Computed values

Calculations on beta-Fe2PO5 with LAK yield a density of states within about 0.4 eV of the Fermi level of 0.129 states/eV per atom and a largest spin moment on one atom of 3.935 μB. In the lab, Fe2PO5 (Pnma) shows an ordered moment of 4.22 μB (for Fe, the larger of two iron sites, at 12.1 K).